DFT results

Within SevenNet-0 (machine-learned potential), orthorhombic SiGeO4 (P2_12_12, #18) is found to have a mean atomic volume of 8.6 A^3/atom. orthorhombic Ba2TiSnO6 (Pmm2, #25) ((001) plane strained biaxially by +0.75%) was studied in MACE-MPA-0 (machine-learned potential), where its mean atomic volume equals 14.1 A^3/atom. Within DFT-PBE, Ti4Nb2CN (P-3m1) is found to have a mean atomic volume of 14.3 A^3/atom. Within PET-OMat-S (machine-learned potential), Ta4Nb2N3 (Cm) (-1% biaxial strain in the (001) plane) is found to have a mean atomic volume of 13.4 A^3/atom. hexagonal In2SeS (P-6m2, #187) ((0001) plane strained biaxially by -2%) was studied in rev-vdW-DF2, where its mean atomic volume equals 27.6 A^3/atom. Within rev-vdW-DF2, trigonal Pb2CGe (P3m1, #156) is found to have a mean atomic volume of 26.6 A^3/atom. monoclinic Ga3Ge (C2/m, #12) was studied in DFT-PBEsol, where its mean atomic volume equals 18.2 A^3/atom. Measurements on LaPd3B (Pm-3m) at ambient pressure find a volume of 15.13 Å³/atom (diffraction). Within LAK, LaPd3B (Pm-3m) (at 16 GPa) is found to have a mean atomic volume of 16.1 A^3/atom.